Computed values

GGA-PBEsol gives In<sub>Sn</sub> in monoclinic Sn<sub>2</sub>Pd<sub>5</sub> in C2/c (1 of 8 replaced) a substitution energy of 0.19 eV.

MACE-MPA-0 (machine-learned potential) gives Ni8ZnSi2 in Immm a volume of 11.4 Å³/atom.

HSEsol predicts that monoclinic Au<sub>3</sub>Pd<sub>2</sub>La<sub>2</sub> in C2/m has a density of states within about 0.2 eV of the Fermi level of 0.357 states/eV per atom.

GGA-PBEsol predicts that Cu substituting for Ni (site 6 of 6) in Co5Pt3Ni6 in P3m1 (16.7% Cu) has a density of states within about 0.4 eV of the Fermi level of 1.116 states/eV per atom, a spin polarisation near the Fermi level of -62.91 %, a net spin moment of the cell of 12.35 μB and a largest spin moment on one atom of 1.831 μB.

HSE gives W<sub>Ta</sub> in perovskite TaKO<sub>3</sub> (1 of 8 replaced) (remark: doubtful) a net spin moment of the cell of 0.500 μB and a largest spin moment on one atom of 0.207 μB.

r²SCAN predicts that La<sub>Sr</sub> (next to 6 As and 6 Cu) in trigonal Fe<sub>2</sub>Cu<sub>2</sub>Sr<sub>3</sub>As<sub>4</sub> in P-3m1 (1 of 9 replaced) has a density of states within about 0.4 eV of the Fermi level of 0.384 states/eV per atom, a spin polarisation near the Fermi level of -26.94 %, a net spin moment of the cell of 20.95 μB and a largest spin moment on one atom of 3.276 μB.

HSE12s+SOC predicts that a thin film exposing the (100) face of TiGeO<sub>4</sub> (roughly 9 angstroms thick, using the ordered phase's crystallographic axes, outermost titanium atoms replaced by niobium) (remark: doubtful: this k-mesh is coarse for a metal) has a work function of 4.45 eV.

HSEsol+SOC gives the (110) face of tetragonal GeTe<sub>2</sub> in I-42d (20.5 Å thick film) a computed smallest direct gap of 0.413 eV.

r²SCAN gives Ga<sub>In</sub> (14-fold site) in rhombohedral In<sub>4</sub>La<sub>2</sub>CaSr in R-3m (1 of 16 replaced) a lattice constant a of 5.573 Å, a lattice constant c of 27.36 Å, a mean distance from the doped site to its 14 nearest neighbours of 3.630 Å and a change in volume per atom of -0.974 %.

r²SCAN predicts that the (110) face of monoclinic PbBa<sub>4</sub>At<sub>4</sub> in C2/m (9.6 Å thick film) has an electron affinity of 2.25 eV.

r²SCAN predicts that V10Si6C in P-31m has a density of states within about 0.4 eV of the Fermi level of 0.657 states/eV per atom.

r2SCAN+rVV10 predicts that the (11-20) face of trigonal In<sub>4</sub>PAsSb<sub>2</sub> in P3m1 (6.6 Å thick film) has an electron affinity of 4.21 eV.

MACE-MPA-0+D3(BJ) (machine-learned potential) predicts that lithium niobate-type TiMgO<sub>3</sub> has a volume of 10.3 Å³/atom. Experimentally, TiMgO3 (R-3) has a volume of 10.26 Å³/atom (diffraction).

r²SCAN predicts that rhombohedral Al<sub>2</sub>Ga<sub>5</sub>Sb<sub>7</sub> in R3m has a lattice constant a of 4.347 Å and a lattice constant c of 74.48 Å.

AM05 gives C15 TaCo2 in Fd-3m a density of states within about 0.4 eV of the Fermi level of 1.492 states/eV per atom, a spin polarisation near the Fermi level of -12.99 % and a largest spin moment on one atom of 0.373 μB.

HSE gives the (100) surface of Sr4Sb2O in I4mm (9.9 Å film) an electron affinity of 2.19 eV.